{"compound": "Ag2CO3", "space_group": "P21/m", "method": "GGA-PBE", "mean atomic volume [A^3/atom]": 13.6, "measured": "volume = 12.57 Å³/atom (diffraction)"}
{"compound": "YAl3N4", "space_group": "C2/m", "system": "(100) surface, 19.8 Å film", "method": "GGA-PBEsol", "remark": "doubtful: it includes the strain energy of another functional's geometry", "surface energy [J/m²]": 2.17}
{"compound": "Ge3Si (10-10)", "space_group": "P63mc", "system": "film thickness: 7.0 Å, termination: H", "method": "GGA-PBE", "valence band maximum below the vacuum level [eV]": 4.60}
{"compound": "TaPbS2 (tantalum lead sulfide)", "space_group": "P63/mmc", "system": "point defect O(S), 6.25% O substitution", "method": "r²SCAN", "density of states within about 0.4 eV of the Fermi energy [states/eV per atom]": 0.266}